CaMnH3 in Pm-3m by DFT (r2SCAN) => V/N 9.8 Å3/atom
Ca2EuN2 in P-3m1 by DFT (r2SCAN) => V/N 17.9 Å3/atom
Fe$_3$Rh$_2$ in R$\bar{3}$m, no. 166 by DFT (r2SCAN) => V/N 13.1 Å3/atom
Sc$_2$AlGe$_2$ in C2/m, no. 12 by DFT (r2SCAN) => V/N 18.4 Å3/atom
Mn$_3$O$_5$ in P$\bar{1}$, no. 2 by r2SCAN+U => V/N 10.7 Å3/atom
Fe2Se3 in Cc by BEEF-vdW => V/N 24.9 Å3/atom
Bi2O2(SeO3) in Cm by r2SCAN+rVV10 => V/N 14.7 Å3/atom [experiment: Bi2O2(SeO3) (Aem2): volume 15.91 Å³/atom (293 K, diffraction)]
Ba$_2$EuSbO$_6$ in I4/m, no. 87 by r2SCAN+rVV10 => V/N 15.2 Å3/atom [experiment: Ba2EuSbO6 (Fm-3m): volume 15.29 Å³/atom (diffraction)]
(H$_3$O)Na$_2$(HF)(HF$_2$)$_2$F in C2/m, no. 12 by r2SCAN+rVV10 => V/N 10.2 Å3/atom
BaGeO$_3$ in Cmcm, no. 63 by hybrid DFT (HSE06) => V/N 17.3 Å3/atom
InVO$_4$ in I$\bar{4}$, no. 82 by DFT (r2SCAN) => V/N 22.7 Å3/atom [experiment: InVO4 (Cmcm): volume 13.53 Å³/atom (diffraction)]
CsFeF$_4$ in I4$_1$/a, no. 88 by DFT (r2SCAN) => V/N 20.5 Å3/atom
FeThS$_3$ in Cmcm, no. 63 by r2SCAN+rVV10 => V/N 19.7 Å3/atom
LiClO$_4$·H$_2$O in P1, no. 1 by r2SCAN+rVV10 => V/N 9.6 Å3/atom
TlBiOF$_2$ in Pnma, no. 62 by r2SCAN+rVV10 => V/N 17.8 Å3/atom
Tl$_2$SnSe$_5$ in I4/mcm, no. 140 by DFT (r2SCAN) => V/N 28.4 Å3/atom
Li9Ge2B in P6/mmm by DFT (r2SCAN) => V/N 13.7 Å3/atom
ZnNi4O5 in C2/m by r2SCAN+U => V/N 9.3 Å3/atom
Ca$_2$Hg$_2$FeO$_5$ in R$\bar{3}$m, no. 166 by r2SCAN+U => V/N 16.0 Å3/atom
PaFe in Cmcm, no. 63 by DFT (r2SCAN) => V/N 17.9 Å3/atom
NaBa2Sb in Fm-3m by r2SCAN+rVV10 => V/N 38.3 Å3/atom
ThTe2Se in P21/m by DFT (r2SCAN) => V/N 33.9 Å3/atom
Ni$_5$Zr$_3$Te$_6$ in P31m, no. 157 by r2SCAN+rVV10 => V/N 23.0 Å3/atom
YCuAl in Cmcm by DFT (r2SCAN) => V/N 18.4 Å3/atom